B33 ZrNi: theory against experiment

Formation energy
- calculated, revPBE: -0.469 eV/atom
- calculated, MACE-MPA-0 (a learned potential that was trained on PBE), at its own relaxed structure and not DFT's: -0.454 eV/atom
- calculated, BEEF-vdW, with its ensemble's spread: -0.465 eV/atom
- calculated, rVV10: -0.47 eV/atom
- calculated, LDA: -0.487 eV/atom
- calculated, r2SCAN-L: -0.461 eV/atom
- calculated, PBE: -0.475 eV/atom
- calculated, HSE06: -0.445 eV/atom
- calculated, PBEsol: -0.476 eV/atom
- calculated, SevenNet-0 (machine-learned potential): -0.43 eV/atom
- calculated, r²SCAN: -0.456 eV/atom
- calculated, PBE0: -0.448 eV/atom
- calculated, rev-vdW-DF2: -0.503 eV/atom
- calculated, r2SCAN+rVV10: -0.451 eV/atom
- expt.: -101 kJ/mol, or -0.523 eV per atom (formation enthalpy, give or take 0.016, by direct synthesis calorimetry)
- expt.: -97.1 kJ/mol, or -0.503 eV/atom (formation enthalpy, powder, calorimetry)
- expt.: -101 kJ/mol, or -0.5234 eV/atom (formation enthalpy, 298 K, direct synthesis calorimetry)

Band gap
- calculated, revPBE: 0.00 eV
- calculated, PBEsol: 0.00 eV
- calculated, PW91: 0.00 eV
- calculated, PBE: 0.00 eV
- calculated, SCAN: 0.00 eV
- calculated, r2SCAN+rVV10: 0.00 eV
- calculated, r²SCAN: 0.00 eV
- calculated, PBEsol+SOC: 0.00 eV
- calculated, LDA: 0.00 eV
- expt.: 0 eV (CrB type, a metal, no gap)

Cohesive energy
- calculated, the RPA on formation and cohesion (on r2SCAN's orbitals): 5.54 eV/atom
- calculated, PBE: 5.95 eV/atom
- calculated, RPA, on the r2SCAN structure: 5.54 eV/atom
- calculated, r2SCAN+rVV10: 5.9 eV/atom
- calculated, r²SCAN: 5.63 eV/atom
- expt.: 5.88 eV per atom (B33 (CrB type))